Calculated properties

Task: estimate the rVV10 result for C₆H₁₆O₄P₂ (space group P1̄) (at 2 GPa).
Answer: atomic volume 8 Å³/atom
In experiments on C6H16O4P2 (P-1) at ambient pressure, the volume is 9.21 Å³/atom (294 K, diffraction).

Q: What does r2SCAN+D4 give for C₆H₄N₂O₄ (space group P2₁/c)?
A: The electron effective mass m* is 2.85 mₑ.